At the GFN1-xTB (tight binding) level, ordered ZrS₁.₂₅Se₀.₇₅ (space group Pm, #6) (remark: doubtful: it relaxed to a cell whose proportions differ from the given one's by over 8%) shows a frequency of the lowest Γ-point optical mode (negative values denote imaginary frequencies) of 24.50 cm^-1.
At the r²SCAN+SOC level, Pt3Ag2Cu (space group P-3m1) (-2% uniaxial strain along [11-20]) shows a density of states N(E) averaged over approximately E_F ± 0.2 eV of 0.404 states/eV per atom.
According to r²SCAN+D3(BJ)-ATM, BaSrOsH6 (space group F-43m) has a harmonic mean of the directional hole effective masses of 3.942 m₀, a maximum zone-centre phonon frequency ω_max of the modelled cell of 1884 cm^-1 and a mixing enthalpy with respect to Fm3̄m Ba₂OsH₆ and Fm3̄m Sr₂OsH₆ of 14.99 meV/atom.
At the DFT (PBEsol) level, Li₃VO₄ (lithium orthovanadate) (space group C2/m, #12) (on the lattice of Li3TaO4) shows a calculated band-gap energy of 1.2 eV. In experiments on unstrained Li3VO4 (Pmn21), the optical gap is 3.87 eV (single crystal, UV-visible transmission edge).
At the HISS level, InAl4PAs4 (space group R3m) (+1.5% uniaxial strain along [0001], other dimensions held) shows a calculated minimum direct energy gap of 2.119 eV.
According to DFT (r2SCAN), FePt2Ni (space group P4/mmm) (-2.25% uniaxial strain along [001], other dimensions held) has a net magnetization of 1.3 Bohr magnetons per atom.
According to OFR2, NbWMo₂ (space group P4/mmm, #123) has a density of states N(E) averaged over approximately E_F ± 0.2 eV of 0.478 states/eV per atom and a ⟨v_F⟩ of 7.297 10⁵ m/s.
According to HSE06+BSE, ScVO₄ (scandium vanadate) (space group P2/c, #13) (at 3 GPa) has a lowest direct exciton binding energy of 0.676 eV, a spectral position of the lowest-energy bright exciton of 2.887 eV and a refractive index n at 589 nm with electron-hole interaction of 2.544.
At the HSE06@PBE level, double perovskite Cs₂LiLuCl₆ shows a calculated band-gap energy of 6.8 eV.
According to hybrid DFT (HSE06), Zr₂Ru (space group P3̄m1, #164) has a volume of 19 A^3/atom.
According to SevenNet-l3i5 (machine-learned potential), B₄N₂PAs (space group R3m, #160) (+0.8% uniaxial strain along [11-20]) has a total energy per atom referenced to zero strain of 0.269 meV/atom and a tension-positive uniaxial stress of 1.241 GPa.
According to optB86b-vdW, TaRh (space group P2₁/m, #11) has a volume of 16 A^3/atom.
According to DFT (PBEsol), ZrPtCuAl (space group F4̄3m, #216) has a frequency of the lowest Γ-point optical mode (negative values denote imaginary frequencies) of 88.78 cm^-1.
According to DFT (PBEsol), Ca₃CuAg₂ (space group P4/mmm, #123) (remark: without LO-TO splitting) has a highest Γ-point phonon frequency of 184 cm^-1.
At the DFT (r2SCAN) level, BaSrMgMoO₆ (space group F4̄3m, #216) shows a calculated band-gap energy of 2.5 eV.
At the DFT (PBEsol) level, In₅As₂PSO₂ (space group Pmm2, #25) (remark: doubtful: the cell and its end members may not have kept one structure) shows a mixing enthalpy with respect to Pmm2 In₅As₃SO₂ and Pmm2 In₅P₃SO₂ of 2.012 meV/atom.